Computed values

formula; space group; case; theory; result; measured
L12 Pd₃Fe; #221; -; GGA-PBE; cell length a 3.888 angstrom; a = 3.854 Å (ordered AuCu3 type, 296 K, X-ray powder diffraction)
Sc₃Y₂N₅; #139; -; GGA-PBEsol; "cell length a 3.292 angstrom; cell length c 23.07 angstrom; density 5.082 g/cm^3; average distance from each atom to its closest neighbor 2.234 angstrom; minimum interatomic distance 2.174 angstrom"; -
2H-AuAlO2; P63/mmc; Si substituting for Al, 1 in 8; GGA-PBE; "cell length a 2.908 angstrom; cell length c 12.73 angstrom; average distance from the dopant site to its 6 nearest neighbors 1.849 angstrom; volumetric strain based on volume per atom 0.364 %"; -
Ni₄CoSi₁₀; #71; -; GGA-PBEsol; "cell length a 3.797 angstrom; length of lattice vector b 5.352 angstrom; cell length c 18.96 angstrom"; -
wurtzite GaN; -; -; GGA-PBEsol; "cell length a 3.183 angstrom; cell length c 5.185 angstrom"; a = 3.18, c = 5.16 Å
1T-PtSe₂; #164; -; rVV10; "cell length a 3.834 angstrom; cell length c 5.163 angstrom; density 8.917 g/cm^3; average distance from each atom to its closest neighbor 2.578 angstrom; average interlayer spacing 5.163 angstrom"; a = 3.724, c = 5.062 Å (trigonal, C6), density = 9.53 g/cm³
SnGe₇; #156; -; GGA-PBEsol; "cell length a 4.092 angstrom; cell length c 13.43 angstrom"; -
ScGe₂SbTe₅; #156; -; rVV10; "cell length a 4.283 angstrom; cell length c 17.29 angstrom"; -
Mg5ZnO6; C2/m; -; GGA-PBEsol; "cell length a 15.50 angstrom; length of lattice vector b 2.986 angstrom; cell length c 5.168 angstrom"; -
GaBP₂; #160; substitutional Si impurity at the B site (Si_B), 14.3% Si doping, in-plane biaxial strain of +1%, (0001) orientation (pseudocubic {111}); GGA-PBE; "cell length a 3.581 angstrom; cell length c 17.84 angstrom; average distance from the dopant site to its 4 nearest neighbors 2.327 angstrom; volumetric strain based on volume per atom 0.923 %"; -
GaInSeTe; #187; substitutional Bi impurity at the Se site (Bi_Se), 25% Bi doping; PBE+D3(BJ); "cell length a 4.043 angstrom; cell length c 16.96 angstrom; average distance from the dopant site to its 3 nearest neighbors 2.987 angstrom; volumetric strain based on volume per atom 1.301 %"; -
YLuSi2O7; C2; N substituting for O (site 3 of 4), 4.76% N; GGA-PBE; "cell length a 6.851 angstrom; length of lattice vector b 8.943 angstrom; cell length c 4.770 angstrom; average distance from the dopant site to its 2 nearest neighbors 1.713 angstrom; volumetric strain based on volume per atom 0.565 %"; -